Calculated properties

With r²SCAN, we obtain for ThMgAl (space group P-62m) (remark: the magnetic order is undecided) a net spin moment of 0.0 μB/atom.
Calculations on Cu2Sb-type Mn2Sb (double counting: fixed, kelvin: 600) with PBEsol+DMFT at 600 K with a fixed double counting, paramagnetic yield a DMFT bandgap Eg in the PM phase of 0.0 eV, a largest persistent on-site moment along one axis in the paramagnetic DMFT solution of 3.7 μB and a maximum instantaneous local moment along a single axis (DMFT) of 3.82 μB.
Calculations on rhombohedral BiAlO3 (gap: HSE06, wavelength: 589, thickness: 500) with r2SCAN+D4 with independent particles and HSE06's gap yield an ε∞ (IPA) of 5.28.
With r²SCAN, we obtain for LiCoMnO4 (space group Imma) a largest atomic magnetic moment of 2.54 μB, a net magnetization of 0.00 T and an energy advantage of parallel spin alignment over the best alternative arrangement of -1 meV per magnetic atom.
Calculations on GeSiO4 (space group R3) (compare: mixture) with GGA-PBE yield a volume per atom (PBE) of 19.68 Å3/atom and a PBE formation energy of -2.169 eV atom⁻¹.
With r²SCAN, we obtain for LiAlGe (space group F-43m) a density of 3.33 g/cm³, an energy above the lowest-energy combination of other phases of -157 meV/atom and a cohesive energy (E_coh) of 3.37 eV atom⁻¹.
Calculations on Cs2TlSn2 (space group C2/c) with GGA-PBE yield a density of 4.51 g/cm³, an energy above the lowest-energy combination of other phases of 21 meV/atom and a cohesive energy (E_coh) of 2.20 eV atom⁻¹.
With r2SCAN+rVV10, we obtain for InTeBr (space group P21/c) an average volume per atom of 35 Å3/atom. Measurements on it find a volume of 34.31 Å³/atom (diffraction).